compound; symmetry; case; method; remark; result; experiment
Pb2Cs2I3Br3; No. 26; -; r2SCAN; -; E_form -1.47 eV atom⁻¹; -
ordered Cd0.25Zn0.75O; No. 121; (100) surface plane, 7.0 Å thick layer; HSEsol; -; computed lowest direct band-gap energy E_dir 1.361 eV; Cd0.25Zn0.75O (alloy, P63mc): band gap 2.46 eV (film, near-band-edge luminescence)
1T-NbTe2; -; -; r2SCAN; doubtful: it includes the strain energy of another functional's geometry; E_form -0.50 eV atom⁻¹; -
InSbSeTe2; No. 166; -; SevenNet-l3i5+D3(BJ) (machine-learned potential); -; E_form -0.27 eV atom⁻¹; -
InIr2Hf; No. 139; neutral antisite indium on the hafnium sublattice, 32-atom supercell; HSE06; -; average DOS within approximately ±0.4 eV of the Fermi level 0.190 states/eV per atom; -
WTaSSe3; No. 187; niobium substituting for tantalum, 1/6 substitution; r2SCAN; -; average DOS within approximately ±0.4 eV of the Fermi level 0.388 states/eV per atom; -
GaAlAg6Mg8; No. 139; -; LDA; doubtful: it includes the strain energy of another functional's geometry; E_form -0.20 eV atom⁻¹; -
Ga4V2Sc; No. 139; neutral antisite gallium on the vanadium sublattice, 28-atom supercell; PBEsol+DMFT; -; "largest long-lived d-shell local moment in the paramagnetic state 0.470 μ_B; maximum equal-time d-shell moment 1.948 μ_B"; -
ZrPd2In; Fm-3m; (110) surface, 6.9 Å film; PBEsol; -; work function φ 4.03 eV; -
Zr2VCo3; P63/mmc; (10-10) surface, 13.0 Å film; HSEsol; -; work function φ 3.55 eV; -
Pd2SeS3; P21; Bi substituting for Se, 1 in 4; MS0; -; average DOS within approximately ±0.4 eV of the Fermi level 0.221 states/eV per atom; -
In4Sr2O7N; No. 1; two widely spaced dopants; vdW-DF-C09; -; "total magnetization of the cell 2 μ_B; highest spin magnetic moment among all atomic sites 0.656 μ_B"; -
Ba3SrNi2O8; Amm2; -; PBEsol; -; volume per atom 13.7 Å^3/atom; -
TaGaBa4O8; No. 65; rubidium substituting for barium (site 1 of 2), 25% Rb substitution; r2SCAN; -; "total magnetization of the cell 1 μ_B; highest spin magnetic moment among all atomic sites 0.524 μ_B"; -
BaSe3; No. 7; -; PBE0; -; "computed largest energy gap near the Fermi level 2.099 eV; computed E_LUMO − E_HOMO 2.099 eV"; BaSe3 (P-421m): band gap 1.6 eV (powder, optical absorption edge)
In2Zn2PNO2; No. 6; -; SevenNet-l3i5 (machine-learned potential); -; B0 91 GPa; -
LiNaTe; No. 189; bismuth substituting for tellurium (next to 6 Li and 3 Na), 5.56% Bi substitution; LDA; -; "total magnetization of the cell 1 μ_B; highest spin magnetic moment among all atomic sites 0.413 μ_B"; -
K2NaSbO4; I-4; (100) surface, 9.2 Å film; LDA; -; IP 5.98 eV; -
In2Zn2Au4Ca3; No. 164; neutral zinc self-interstitial, 33-atom supercell; AM05; -; average DOS within approximately ±0.4 eV of the Fermi level 0.436 states/eV per atom; -
MnTe2S6; No. 12; freestanding sheet, 1 layer thick; HSE06; -; highest spin magnetic moment among all atomic sites 3.399 μ_B; -
orthorhombic CuGeO3; Pmma; -; r2SCAN; not the ground state; highest spin magnetic moment among all atomic sites 0.712 μ_B; -
Mg2Pd2Ga3; -; (001) film, about 12 Å thick (on the ordered crystal's own axes); PBEsol; -; "unit cell dimension a 4.077 Å; lattice parameter b 9.301 Å; mean NN distance 2.561 Å; thickness between the outermost atoms 11.31 Å"; -
NiCoCaSi2; No. 119; (100) surface plane, 3.9 Å thick layer; rMS-RPBEl; doubtful: it includes the strain energy of another functional's geometry; surface energy 1.53 J/m²; -
ZnRh2Hf; No. 123; neutral hafnium-site vacancy, 32 atoms per supercell, pure elements as reference; PBEsol; -; defect formation energy 4.07 eV; -